DFT results

The (112) facet of Ta$_3$Re$_2$ in I4/mmm was studied in DFT (PBEsol), where its γ$_{surf}$ equals 3.53 J/m^2.
Y$_2$Co$_3$Al$_9$ in Cmcm was studied in r2SCAN meta-GGA, where its K$_0$ equals 120 GPa.
Within HSE06 hybrid DFT, K$_2$Si$_2$O$_5$ in Pccn (remark: with a line 77% as strong at 573 cm⁻¹) is found to have a HSE06 Raman shift of the most intense line above 50 cm⁻¹ of 1066 1/cm.
CoPd5Te4 in C2 was studied in DFT (PBEsol), where its K$_0$ equals 101 GPa.
CsSbTe$_2$ in R3m was studied in r²SCAN+rVV10, where its density equals 5.45 g/cc, its E$_{hull}$ (compound itself excluded from the hull) equals 25 meV atom⁻¹ and its crystal binding energy relative to isolated atoms equals 2.76 eV atom⁻¹.
Within r2SCAN meta-GGA, Ca5Ge2Po2 in Cmce is found to have a density of 4.82 g/cc, an E$_{hull}$ (compound itself excluded from the hull) of -22 meV atom⁻¹ and a crystal binding energy relative to isolated atoms of 3.66 eV atom⁻¹.
MgWO$_4$·H$_2$O in P-1 was studied in r2SCAN meta-GGA, where its K$_0$ equals 42 GPa.
The (001) surface of NdBi15SbOSe10 in Pm was studied in r2SCAN meta-GGA, where its r2SCAN molecular adsorption energy of H$_2$O equals -0.92 eV.
Within an estimate of Ce³⁺'s light (PBEsol ΔSCF and a learned potential's force constants, scaled to measurement), Li$_4$Sr$_2$CaGe$_2$N$_6$ in Cm (site: Sr) is found to have a predicted energy of the 5d–4f luminescence of Ce³⁺ of 2.11 eV.
YFe3Ge2 in P6/mmm was studied in r2SCAN meta-GGA, where its density equals 7.20 g/cc, its crystal binding energy relative to isolated atoms equals 4.61 eV atom⁻¹ and its DOS(E$_F$) equals 0.262 per eV per atom.
Within RPBE, the (101) surface of NiPt3Zn4 in I4/mmm is found to have a RPBE adsorption energy of C of 3.21 eV, a RPBE E$_{ad}$(CH$_3$) of 0.83 eV and an E$_{ads}$(C) − E$_{ads}$(CH$_3$) (RPBE) of 2.38 eV.
Mg$_{11}$CdZn$_{12}$O$_{24}$ in Pm was studied in G0W0@r²SCAN, where its calculated E$_g$^G₀W₀ equals 4.40 eV.